Simulation summary

AgAlS₂ [#156], ε_biax = -0.75% in the (11-20) plane; PBEsol; theoretical energy band gap: 1.73 eV [expt.: unstrained AgAlS2 (I-42d): band gap 3.13 eV (single crystal, room-temperature gap)]
B2 NiMn [#221]; AM05; average DOS within approximately ±0.2 eV of the Fermi level: 0.777 states/eV per atom; average band velocity magnitude at E_F: 3.322 10⁵ m/s; spin polarisation near the Fermi level: -64.22 %; maximum spin magnetic moment on a single atom: 3.393 Bohr magnetons